Calculated properties

Li2ZnSiO4 (space group Pc) was studied in DFT (r2SCAN), where its density equals 3.49 g/cm³, its energy above competing phases equals -39 meV/atom and its cohesive energy equals 5.08 eV/atom. Within DFT (r2SCAN), a (20-21) slab of Os<sub>2</sub>MoB (space group P-6m2) is found to have a surface energy of 3.19 J/m². LiB<sub>2</sub>O<sub>3</sub>F (space group P2<sub>1</sub>) was studied in DFT-PBE, where its density equals 2.71 g/cm³, its energy above competing phases equals 49 meV/atom and its cohesive energy equals 6.03 eV/atom. Al<sub>2</sub>Rh<sub>2</sub>Np (space group I4/mmm) was studied in DFT-PBE, where its volume equals 17.9 Å³ per atom. Within hybrid DFT (HSE06), ZnB2O4 (space group C2, monoclinic) is found to have a volume of 9.8 Å³ per atom. Within r²SCAN+rVV10, ZrAg<sub>3</sub>KTe<sub>4</sub> (space group P-43m) is found to have an energy of formation of -0.56 eV per atom. PdFe<sub>4</sub>P (space group P-3m1) was studied in DFT (r2SCAN), where its density equals 8.16 g/cm³, its energy above competing phases equals 177 meV/atom, its cohesive energy equals 4.41 eV/atom and its states at Fermi level equals 0.43 per eV per atom. BeMnN2 (space group I-42d, no. 122) was studied in DFT (r2SCAN), where its net moment equals 0.74 μB per atom. Within DFT (r2SCAN), LiIO<sub>4</sub> (space group P2/c) is found to have a volume of 11.2 Å³ per atom. When LiIO4 (P21/c) is measured, the volume is 14.40 Å³/atom (diffraction). Tl2PuBr6 (space group P-31m) was studied in r²SCAN+rVV10, where its density equals 5.45 g/cm³, its energy above competing phases equals 54 meV/atom and its cohesive energy equals 3.21 eV/atom. AlCsS<sub>2</sub> (space group P4<sub>2</sub>22) was studied in DFT-PBE, where its volume equals 31.1 Å³ per atom. Ga<sub>2</sub>PtRuY<sub>2</sub> (space group Pmn2<sub>1</sub>) was studied in DFT-PBE, where its density equals 8.71 g/cm³, its energy above competing phases equals -20 meV/atom, its cohesive energy equals 5.14 eV/atom and its states at Fermi level equals 0.60 per eV per atom. Within r²SCAN+rVV10, In<sub>5</sub>RbS<sub>8</sub> (space group C2/m) is found to have a density of 4.60 g/cm³, an energy above competing phases of -4 meV/atom and a cohesive energy of 3.67 eV/atom. Within hybrid DFT (HSE06), BaCsBr<sub>3</sub> (space group Pnma) is found to have a calculated least direct gap of 5.88 eV. Pt<sub>2</sub>YB<sub>2</sub>C (space group I4/mmm) was studied in DFT (r2SCAN), where its energy of formation equals -0.70 eV per atom. Pb<sub>2</sub>K<sub>2</sub>O<sub>3</sub> (space group I2<sub>1</sub>3) (no spin) was studied in DFT-PBE, where its density equals 5.59 g/cm³ and its cohesive energy equals 3.68 eV/atom. Experiment gives Pb2K2O3 (cubic, I213) a density of 5.98 g/cm³. Within DFT-PBE, TaScMnO<sub>5</sub> (space group Cmc2<sub>1</sub>) is found to have a net moment of 0.00 μB per atom. Tl<sub>3</sub>Lu (space group Pm-3m) (wavelength: 633, thickness: 10) was studied in DFT (r2SCAN), where its chroma C* equals 7, its share of sunlight that a flat surface absorbs equals 22 %, its share of daylight that a film 10 nm thick passes equals 25 % and its width of the hyperbolic range of photon energy equals 0.00 eV. Within r²SCAN+rVV10, RhSbSe<sub>2</sub>S (space group Pnma) is found to have a density of 6.30 g/cm³, an energy above competing phases of 20 meV/atom and a cohesive energy of 3.87 eV/atom. Within DFT (r2SCAN), Cs<sub>2</sub>AsF<sub>5</sub> (space group I4mm) is found to have a bulk modulus of 17 GPa, a shear modulus of 7 GPa and a Young's modulus of 18 GPa. Na4CrO2F3 (space group C2/m) was studied in r²SCAN+rVV10, where its net moment equals 0.00 μB per atom. Within DFT-PBE, Fe2Hf3Ta2O13 (space group Cm) is found to have a largest atomic moment of 3.35 μB. Within r²SCAN+U, GaMnF<sub>3</sub> (space group Cmcm) is found to have a largest atomic moment of 4.26 μB, a magnetisation of 0.00 T and a lead of parallel spins over the best other order of -6 meV per magnetic atom. Within PBE0, OsLaRa<sub>2</sub>O<sub>6</sub> (space group Fm-3m) is found to have a largest atomic moment of 1.44 μB, a magnetisation of 0.00 T and a lead of parallel spins over the best other order of -36 meV per magnetic atom. Within DFT (r2SCAN), Pb<sub>6</sub>PdBa (space group I4/m) is found to have a density of 9.59 g/cm³, an energy above competing phases of 67 meV/atom, a cohesive energy of 3.17 eV/atom and a states at Fermi level of 0.38 per eV per atom. Within r²SCAN+rVV10, SnLuCsS<sub>4</sub> (space group C2/m) is found to have a density of 4.40 g/cm³ and a cohesive energy of 4.43 eV/atom. Within DFT-PBE, IrCu (space group P4/mmm) (no spin) is found to have a volume of 13.3 Å³ per atom. chalcopyrite MgSiN<sub>2</sub> was studied in DFT (r2SCAN), where its energy of formation equals -1.34 eV per atom. Within r²SCAN+rVV10, As4Te3 (space group R-3m) is found to have a density of 6.63 g/cm³, a cohesive energy of 2.70 eV/atom and a states at Fermi level of 0.41 per eV per atom. Within an optimally tuned hybrid with spin-orbit coupling, TlHg2ScF6 (space group Pmmm, no. 47) is found to have a calculated band gap of 4.22 eV. Within r²SCAN+U, CeTl<sub>2</sub>NaI<sub>6</sub> (space group Fm-3m) is found to have an energy of formation of -1.18 eV per atom. Within DFT (r2SCAN), BeCuTl<sub>2</sub>F<sub>6</sub> (space group C2/c) is found to have a largest atomic moment of 0.77 μB, a magnetisation of 0.07 T and a lead of parallel spins over the best other order of 0.0 meV per magnetic atom.